* tetragonal ZrPt2Cu in #139: EAM (force field) (remark: doubtful: it relaxed to a cell whose proportions differ from the given one's by over 8%) shear modulus (Hill average) 31.32 GPa, Young's modulus (Hill average) 88.31 GPa, elastic constant C11 198.2 GPa, elastic constant C12 180.7 GPa, elastic constant C13 144.9 GPa, elastic constant C33 167.3 GPa
* orthorhombic CoPt6Cu5 in #71: PET-OMat-S (machine-learned potential) bulk modulus 186 GPa
* β-O in R-3m, at 1 GPa: rev-vdW-DF2 net magnetic moment 1.00 μB per atom
* trigonal InAl2NAs2 in #156: PBEsol+D3(BJ) density of states within about 0.4 eV of the Fermi level 0.137 states/eV per atom
* orthorhombic Co5Cu7 in #65: r²SCAN volume 11.3 Å³ per atom
* orthorhombic TaTiCo6 in #25, biaxially strained by +2% in the (001) plane: r²SCAN (remark: doubtful) volume 12.3 Å³ per atom
* tetragonal CoPd2Zn in #99, biaxially strained by +0.75% in the (001) plane: GGA-PBEsol volume 13.2 Å³ per atom
* orthorhombic Sc2IrAgAl4 in #38, biaxially strained by -1% in the (010) plane: DFT-LDA density of states within about 0.2 eV of the Fermi level 0.472 states/eV per atom
* hexagonal V5Ge in #189, cell parameters taken from Ti5Ge: r²SCAN density of states within about 0.2 eV of the Fermi level 1.585 states/eV per atom
* hexagonal InGaS3 in #169, under an applied pressure of 4.5 GPa: M08-SO computed smallest direct gap 5.287 eV [observed: InGaS3 (P61) at ambient pressure: band gap = 2.73 eV (imaging spectroscopic ellipsometry)]
* monoclinic Fe5CoNi in #8, biaxially strained by -4.5% in the (100) plane: MEAM (force field) volume 11.7 Å³ per atom
* monoclinic ordered WSe0.5Te1.5 in #6, biaxially strained by +1.5% in the (001) plane: rev-vdW-DF2 density of states within about 0.2 eV of the Fermi level 0.244 states/eV per atom, energy relative to the unstrained cell 5.493 meV/atom, mean in-plane stress, positive in tension 2.274 GPa
* tetragonal HfCdMg2 in #123: HSE12+SOC density of states within about 0.2 eV of the Fermi level 0.424 states/eV per atom, mean Fermi velocity 6.419 10⁵ m/s
* triclinic Ta2Sb2SO in #2: MACE-MPA-0 (machine-learned potential) formation energy -0.79 eV per atom
* monoclinic Cd3BeS2Te2 in #6: GGA-PBEsol volume 26.2 Å³ per atom
* orthorhombic FeCo in #62, cell parameters taken from TiCo: optB88-vdW net magnetic moment 2.18 μB per atom [observed: unstrained FeCo (phase not stated): saturation moment per atom = 2.4 μB (293 K)]